Simulation summary

Calculations on PtSi4 [Ccce] (P = 7.5 GPa) with v2-sregTM yield a calculated band gap Eg of 0.00 eV.

Calculations on TaPCl [Cm] (+2% (001) biaxial strain) with vdW-DF-C09 yield a calculated band gap Eg of 0.00 eV.

With r²SCAN, we obtain for Fe7Ni2 [P-3m1] ((0001) biaxial strain, ε∥ = +3.6%, ε⊥ = 0) a calculated band gap Eg of 0.00 eV.

With B3PW91, we obtain for C11H13ClN2O [P-1] (+1% uniaxial strain along [100]) a calculated band gap Eg of 4.58 eV.

Calculations on ordered Ba0.2Ca0.8Te0.6Se0.4 [Cm] (+1.2% (010) biaxial strain) with HSE yield a calculated band gap Eg of 2.32 eV.

With r²SCAN, we obtain for Li8Si [I4/mmm] a calculated band gap Eg of 0.00 eV.

With OFR2, we obtain for FeInO4 [I4_1md] a calculated band gap Eg of 0.31 eV.

With HSE, we obtain for NpSb2 [P4/nmm] (remark: not the ground state) a calculated band gap Eg of 0.00 eV.

With HSE06+D3(BJ), we obtain for AsOF [P2_1] (starting from the P1 structure) a calculated band gap Eg of 5.32 eV.

With evGW0@r2SCAN, we obtain for Cs2H2Te [C2/c] a calculated band gap Eg of 4.53 eV.

Calculations on Co6HfZrTiSi6 [Fmm2] with HSE yield a calculated band gap Eg of 0.00 eV.

Calculations on ordered Mn8Sn0.5Ge0.5 [C2/m] (uniaxially strained by +3.6% along [010], zero transverse strain) with HSE yield a calculated band gap Eg of 0.00 eV.

With GGA-PBEsol, we obtain for Ta4CoFe3 [P4/mmm] a calculated band gap Eg of 0.00 eV.

Calculations on In6WO12 [R-3] (+0.75% biaxial strain in the (11-20) plane) with CAM-B3LYP yield a calculated band gap Eg of 6.72 eV.

Experimentally, unstrained Lu3NbO7 (alloy, Fm-3m) has a band gap of 3.8 eV (absorption edge in optical transmission). Calculations on Lu3NbO7 [Cmcm] (constrained to the La3NbO7 lattice) with DD-RSH-CAM+SOC yield a calculated band gap Eg of 5.30 eV.

Calculations on Rh3ReAs4 [Pm] (+2% biaxial strain in the (001) plane) with HSEsol yield a calculated band gap Eg of 0.00 eV.

Calculations on Sr3MoO6 [C2/m] (P = 20 GPa) with HSE yield a calculated band gap Eg of 3.81 eV.

With B1WC, we obtain for Cd2Hg3S2Se3 [Cm] (-3.6% biaxial strain in the (100) plane) a calculated band gap Eg of 0.46 eV.

With HSE06+D3(BJ), we obtain for C24H28N2O4 [C2/c] (P = 3 GPa) a calculated band gap Eg of 2.06 eV.

With r²SCAN, we obtain for Zr3Fe2Cu [P4/mmm] a calculated band gap Eg of 0.00 eV.

With GGA-PBEsol, we obtain for U2Co3Si [P6_3/mmc] ((0001) biaxial strain, ε∥ = +3.6%, ε⊥ = 0) a calculated band gap Eg of 0.00 eV.

With PBEsol+DMFT, we obtain for ScHfIrCo [F-43m] (+2% (110) biaxial strain) a calculated band gap Eg of 0.00 eV.

Calculations on TiNi2Si6 [Immm] (+2% biaxial strain in the (010) plane) with r²SCAN yield a calculated band gap Eg of 0.00 eV.

With DD-r2SCANH, we obtain for C6H4Br2O2S [Pc] (+1% (001) biaxial strain) a calculated band gap Eg of 5.60 eV.

Calculations on Co3CuO [Pm-3m] with r²SCAN yield a calculated band gap Eg of 0.00 eV.

With HSE, we obtain for Ba2Y2O5 [C2/m] (constrained to the Ba2Sc2O5 lattice) a calculated band gap Eg of 5.00 eV.

Calculations on MnPd8 [I4/mmm] (spin-restricted) with HSE yield a calculated band gap Eg of 0.00 eV.

Calculations on HCl [Pnma] (P = 3 GPa) with r2SCAN+D3(BJ) yield a calculated band gap Eg of 6.00 eV.

With AM05, we obtain for RbCu2Zn2As3 [P-4m2] a calculated band gap Eg of 0.00 eV.

Experiment gives NbSe2 (P63/mmc) a band gap of 0 eV (a metal, no gap). Calculations on 2H-NbSe2 with HISS yield a calculated band gap Eg of 0.00 eV.

With r²SCAN, we obtain for Ba3HfTi2O9 [Amm2] (-1.5% biaxial strain in the (010) plane) a calculated band gap Eg of 2.93 eV.

With N12-SX, we obtain for C11H7N [P2_1] (P = 1.5 GPa) a calculated band gap Eg of 3.32 eV.